We ran GFN1-xTB (tight binding) on Si5C3Ge2 (space group I-4m2) (-0.8% biaxial strain in the (001) plane) and found that its near-Fermi-level density of states (DOS, window half-width ≈ 0.2 eV) is 0.046 states/eV per atom and its average in-plane stress (σ<sub>xx</sub> + σ<sub>yy</sub>)/2 (tensile > 0) is -1.925 GPa. We ran PW91 on AuNiZn<sub>2</sub> intermetallic (space group #225) and found that its computed band gap is 0.00 eV. When chromium molybdenum oxide (Cr<sub>2</sub>MoO<sub>9</sub>) (space group #65) is calculated with PET-OMat-S (machine-learned potential), the lowest zone-center optical phonon frequency (negative if imaginary) is -290.1 cm^-1. When potassium indium hafnium oxide (KInHf<sub>2</sub>O<sub>6</sub>) (space group #123) (at 2.5 GPa) is calculated with r2SCAN meta-GGA, the V/N is 13.2 Å³/atom. We ran DFT (PBE) on HfSi2N4 (space group Pm) and found that its average of the 4 shortest interatomic distances from the Hf site is 2.010 Å. We ran DFT (PBEsol) on MgCd<sub>2</sub>S<sub>2</sub>Se (space group #156) (-1.6% biaxial strain in the (11-20) plane) and found that its strain energy is 3.565 meV/atom and its average in-plane stress (σ<sub>xx</sub> + σ<sub>yy</sub>)/2 (tensile > 0) is -1.311 GPa. We ran HSE03 on cubic LaAlO3 (space group Pm-3m) (+1% biaxial strain in the (111) plane) and found that its computed smallest valence-to-conduction band gap at the same k-point is 4.651 eV. In experiments on unstrained LaAlO3 (perovskite, R-3c), the band gap is 5.6 eV. When CsGeI<sub>2</sub>Br (space group #47) (-1.6% biaxial strain in the (001) plane) is calculated with DFT (PBEsol), the strain energy is 3.007 meV/atom and the average in-plane stress (σ<sub>xx</sub> + σ<sub>yy</sub>)/2 (tensile > 0) is -0.782 GPa. We ran r2SCAN meta-GGA on Co<sub>4</sub>GeSi<sub>3</sub> (space group #146) and found that its formation enthalpy is -0.37 eV atom⁻¹. When potassium bismuth hafnium oxide (KBiHf<sub>2</sub>O<sub>6</sub>) (space group #38) (-0.75% biaxial strain in the (100) plane) is calculated with DFT (PBEsol), the distance from Hf to its farthest first-shell neighbor is 2.127 Å and the ε<sub>⊥</sub> (normal to the (100) plane) is 0.451 %. When BaSnO<sub>2</sub>S (space group #123) is calculated with DFT (PBEsol), the V/N is 17.8 Å³/atom. We ran DFT-LDA on MnFeTe2 (space group P-3m1) (+1% uniaxial strain along [0001], other dimensions held) and found that its average electron speed at the Fermi level is 2.899 10⁵ m/s and its max. atomic spin moment m<sub>s</sub> is 4.012 Bohr magnetons. We ran MS2 on B1 ZrN and found that its near-Fermi-level density of states (DOS, window half-width ≈ 0.2 eV) is 0.323 states/eV per atom and its average electron speed at the Fermi level is 10.44 10⁵ m/s. We ran DFT (PBEsol) on a two-dimensional crystal of niobium sulfide (NbS<sub>2</sub>) (on the lattice of NbSe2) and found that its lowest zone-center optical phonon frequency (negative if imaginary) is 194.9 cm^-1. We ran HSE06@PBE on strontium tin selenide (Sr<sub>3</sub>SnSe) (space group #156) (on the lattice of Sr3GeSe) and found that its computed smallest valence-to-conduction band gap at the same k-point is 1.093 eV. When Co<sub>5</sub>Pt<sub>2</sub>Cu intermetallic (space group #156) (+1% biaxial strain in the (0001) plane) is calculated with r2SCAN meta-GGA, the near-Fermi-level density of states (DOS, window half-width ≈ 0.2 eV) is 0.817 states/eV per atom, the DOS spin polarization near E<sub>F</sub> is -64.95 % and the max. atomic spin moment m<sub>s</sub> is 2.075 Bohr magnetons. When HfMn<sub>2</sub> intermetallic (space group #194) is calculated with MACE-MPA-0 (machine-learned potential), the formation enthalpy is -0.31 eV atom⁻¹. As measured, it has a formation enthalpy of -61 kJ/mol, or -0.21 eV per atom (give or take 0.021, by direct synthesis calorimetry). When La3Sc3Tl2C2 (space group P-4m2) is calculated with DFT (PBE) (remark: doubtful: it includes the strain energy of another functional's geometry), the formation enthalpy is -0.32 eV atom⁻¹. When PtNiAl2 (space group Pmn21) (-2% biaxial strain in the (100) plane) is calculated with DFT (PBEsol), the V/N is 13.3 Å³/atom. When barium ruthenium oxide (Ba<sub>3</sub>Ru<sub>2</sub>O<sub>7</sub>) (space group #139) is calculated with MACE-MPA-0 (machine-learned potential) (remark: without LO-TO splitting), the highest Γ-point phonon frequency is 508 cm^-1. We ran DFT-LDA on a two-dimensional crystal of MoSSe and found that its electron affinity is 4.21 eV. When vanadium niobium selenide (VNbSe<sub>4</sub>) (space group #14) is calculated with DFT-LDA, the computed band gap is 0.00 eV. We ran DFT (PBE) on lonsdaleite (C) (space group #194) (remark: without LO-TO splitting) and found that its highest Γ-point phonon frequency is 1297 cm^-1. Experimentally, C (diamond, Fd-3m) has a highest zone-centre phonon of 1332 cm⁻¹ (single crystal, T2g, Raman). We ran MACE-MPA-0 (machine-learned potential) on calcite-type ZnCO<sub>3</sub> (+1.5% biaxial strain in the (0001) plane) and found that its strain energy is 3.447 meV/atom and its average in-plane stress (σ<sub>xx</sub> + σ<sub>yy</sub>)/2 (tensile > 0) is 3.676 GPa.